{"compound": "Hf₃O₃N₂", "space_group": "Cmcm, #63", "method": "HSE", "computed band gap [eV]": 4.57}
{"compound": "HgSO₄", "space_group": "Pmn2₁, #31", "method": "HSE", "computed band gap [eV]": 3.25, "expt.": "band gap 4.13 eV (298 K, UV-Vis-NIR transmittance)"}
{"compound": "hexagonal perovskite NiBaO₃", "method": "HSE", "computed band gap [eV]": 3.25}
{"compound": "rubidium lithium bromide Rb₃LiBr₄", "space_group": "C2/m, #12", "method": "r2SCAN+rVV10", "computed band gap [eV]": 4.27}
{"compound": "strontium selenide SrSe₃", "space_group": "P4̄2₁m, #113", "method": "HSE", "computed band gap [eV]": 1.96}
{"compound": "NaLi2In3Se3S3", "space_group": "I212121", "method": "r2SCAN+rVV10", "computed band gap [eV]": 2.32}
{"compound": "cation-ordered orthorhombic TiZnN₂", "method": "HSE", "computed band gap [eV]": 3.55}
{"compound": "CsBr₂Cl", "space_group": "P6₃/mmc, #194", "method": "HSE06+D3", "computed band gap [eV]": 2.50}
{"compound": "Ti₃Ga₃Na₄O₁₂I", "space_group": "P4̄3n, #218", "method": "HSE", "computed band gap [eV]": 5.08}
{"compound": "Ga-Bi compound GaBi₃", "space_group": "R3̄m, #166", "method": "r2SCAN+rVV10", "computed band gap [eV]": 0.00}
{"compound": "GaSi₂As", "space_group": "R3m, #160", "method": "r²SCAN", "computed band gap [eV]": 0.19}
{"compound": "Hg₂SO₄", "space_group": "P2/c, #13", "method": "r2SCAN+rVV10", "computed band gap [eV]": 2.37}
{"compound": "thallium copper titanium sulfide TlCuTiS₃", "space_group": "Cmcm, #63", "method": "HSE", "computed band gap [eV]": 0.55}
{"compound": "YIrTe", "space_group": "F-43m", "method": "r2SCAN+rVV10", "computed band gap [eV]": 0.00}
{"compound": "Y2AsN3", "space_group": "Cm", "method": "r²SCAN", "computed band gap [eV]": 0.46}
{"compound": "bismuth iron oxide BiFeO₃", "space_group": "Cc, #9", "method": "r2SCAN+U", "computed band gap [eV]": 2.63}
{"compound": "lanthanum neodymium zirconium oxide LaNdZr₂O₇", "space_group": "Imma, #74", "method": "HSE", "remark": "4f levels left out", "computed band gap [eV]": 5.33}
{"compound": "CaGa2AlON3", "space_group": "P63mc", "method": "DD-r2SCANH with spin-orbit coupling", "computed band gap [eV]": 4.56}
{"compound": "Cu2HgGeSeS3", "space_group": "Cm", "method": "HSE", "computed band gap [eV]": 0.94}
{"compound": "CaSi₃F", "space_group": "P3̄m1, #164", "method": "HSE", "computed band gap [eV]": 1.50}
{"compound": "BeLi₂SiO₄", "space_group": "I4̄, #82", "method": "r²SCAN", "computed band gap [eV]": 7.11}
{"compound": "K4Tl8La4SeS11", "space_group": "Pm", "method": "HSE", "computed band gap [eV]": 2.05}
{"compound": "Zn₄Cd₃HgMg₄As₈", "space_group": "C2/c, #15", "method": "HSE", "computed band gap [eV]": 0.81}
{"compound": "Mg₂KCsH₂F₄", "space_group": "I4/mmm, #139", "method": "r2SCAN+rVV10", "computed band gap [eV]": 5.95}
{"compound": "wurtzite-derived Mg2SbN3", "space_group": "Cmc21", "method": "r2SCAN+rVV10", "computed band gap [eV]": 1.97}
{"compound": "Sr-Ni-In compound Sr₄NiIn", "space_group": "P1̄, #2", "method": "r²SCAN", "computed band gap [eV]": 0.00}
{"compound": "Tm6C2O2N", "space_group": "P-3m1", "method": "r²SCAN", "remark": "4f levels left out", "computed band gap [eV]": 0.00}
{"compound": "bismuth zirconium telluride BiZr₃Te₂", "space_group": "P6̄2m, #189", "method": "r2SCAN+rVV10", "computed band gap [eV]": 0.00}
{"compound": "Th6Mn23-type Fe₂₃Zr₆", "method": "r²SCAN", "computed band gap [eV]": 0.00}
{"compound": "calcium titanium tin oxide Ca₂TiSn₂O₈", "space_group": "C2/m, #12", "method": "r2SCAN+rVV10", "computed band gap [eV]": 3.05}
{"compound": "Te₃SeO₈", "space_group": "P1̄, #2", "method": "HSE06+D3", "computed band gap [eV]": 4.02}
{"compound": "ZnCN2", "space_group": "P42/mmc", "method": "r2SCAN+rVV10", "computed band gap [eV]": 2.44, "expt.": "ZnCN2 (I-42d): band gap 4.32 eV (indirect gap)"}